Simulation summary

According to GGA-PBEsol, Pt8Co (I4/mmm, No. 139) (remark: doubtful: two programs disagree under PBEsol) has a N(E) within ~0.2 eV of EF of 1.383 states/eV per atom and a largest local magnetic moment (spin contribution) of 2.112 μ_B. At the TM level, Pb3Sn2Si3 (Cmm2, No. 35) (-1% biaxial strain parallel to (001)) shows a N(E) within ~0.2 eV of EF of 0.181 states/eV per atom. According to optB88-vdW, Rh2TiNb3 (P4mm, No. 99) (lattice fixed to that of Hf3TiRh2) has a N(E) within ~0.2 eV of EF of 1.379 states/eV per atom. At the r²SCAN level, Cu2PtTi (P4/mmm, No. 123) (lattice fixed to that of HfPtCu2) shows a N(E) within ~0.2 eV of EF of 0.833 states/eV per atom, a mean magnitude of the group velocity on the Fermi surface of 3.521 10⁵ m/s, a spin polarisation near the Fermi level of 23.74 % and a largest local magnetic moment (spin contribution) of 0.868 μ_B. According to r²SCAN, ZnHf2N (P6_3/mmc, No. 194) (at 6 gigapascals) has a N(E) within ~0.2 eV of EF of 0.374 states/eV per atom. According to vdW-DF-cx, MgBa2Sb2 (P-3m1, No. 164) has a N(E) within ~0.2 eV of EF of 0.091 states/eV per atom. According to r²SCAN, Ni2VSi3 (P-4m2, No. 115) has a N(E) within ~0.2 eV of EF of 0.645 states/eV per atom. At the optB88-vdW level, Ga3Cu2La (P6/mmm, No. 191) shows a N(E) within ~0.2 eV of EF of 0.331 states/eV per atom. At the DFT-LDA level, Cu4YCa (F-43m, No. 216) shows a N(E) within ~0.2 eV of EF of 0.597 states/eV per atom. At the vdW-DF3-opt1 level, Sn3S2Se2Te2 (P3m1, No. 156) shows a N(E) within ~0.2 eV of EF of 0.331 states/eV per atom. At the GGA-PBEsol level, Pb3Ge5 (R3m, No. 160) (lattice fixed to that of Sn3Ge5) shows a N(E) within ~0.2 eV of EF of 0.251 states/eV per atom. According to optB88-vdW, ZrIrCu (Cmcm) has a N(E) within ~0.2 eV of EF of 0.560 states/eV per atom. According to PBEsol+SOC, rhombohedral FeLaO3 (under uniaxial strain of -3% in the [0001] direction, other dimensions fixed) has a N(E) within ~0.2 eV of EF of 0.635 states/eV per atom, a largest local magnetic moment (spin contribution) of 2.897 μ_B and a maximum magnitude of the site-projected orbital moment of 0.061 μ_B. Experiment gives unstrained FeLaO3 (orthorhombic perovskite, Pnma) an ordered moment of 4.6 μB (for Fe). At the AM05 level, SrCaAu2Ga2 (P-3m1) (+1.5% uniaxial strain along [1-100], other dimensions held) shows a N(E) within ~0.2 eV of EF of 0.553 states/eV per atom. According to r²SCAN, CuPdLa2Ge2 (P-6m2, No. 187) (+2.4% uniaxial strain parallel to [1-100]) has a N(E) within ~0.2 eV of EF of 0.555 states/eV per atom, a strain energy Es of 4.567 meV atom⁻¹ and a uniaxial stress (+ tensile, − compressive) of 2.529 GPa. According to MS2, α-ThSi2-type LaGe2 (I4_1/amd, No. 141) (+1% uniaxial strain parallel to [001]) (remark: doubtful) has a N(E) within ~0.2 eV of EF of 0.357 states/eV per atom. At the r²SCAN level, AgPdPtSb (F-43m, No. 216) shows a N(E) within ~0.2 eV of EF of 0.382 states/eV per atom and a mean magnitude of the group velocity on the Fermi surface of 7.661 10⁵ m/s. At the HSE level, CoMn (Pm-3m, No. 221) shows a N(E) within ~0.2 eV of EF of 0.824 states/eV per atom, a spin polarisation near the Fermi level of -70.59 % and a largest local magnetic moment (spin contribution) of 4.017 μ_B. According to r2SCAN+SOC, ReIr5 (Cmmm) has a N(E) within ~0.2 eV of EF of 0.747 states/eV per atom. According to mBEEF, B5N3As2 (Imm2) has a N(E) within ~0.2 eV of EF of 0.021 states/eV per atom. At the rev-vdW-DF2 level, SnAgSr (P6_3/mmc, No. 194) (remark: doubtful) shows a N(E) within ~0.2 eV of EF of 0.730 states/eV per atom. At the rev-vdW-DF2 level, Al3PtLa2CaGe2 (Amm2, No. 38) shows a N(E) within ~0.2 eV of EF of 0.443 states/eV per atom. At the PBEsol+SOC level, Fe2C (I4/mcm) shows a N(E) within ~0.2 eV of EF of 0.858 states/eV per atom, a largest local magnetic moment (spin contribution) of 1.830 μ_B and a maximum magnitude of the site-projected orbital moment of 0.033 μ_B. According to mBEEF, TaCo2Al (Fm-3m) has a N(E) within ~0.2 eV of EF of 0.205 states/eV per atom, a mean magnitude of the group velocity on the Fermi surface of 4.963 10⁵ m/s, a spin polarisation near the Fermi level of 100 % and a largest local magnetic moment (spin contribution) of 1.149 μ_B. When TaCo2Al (Fm-3m) is measured, the ordered moment is 0.75 μB (for Co).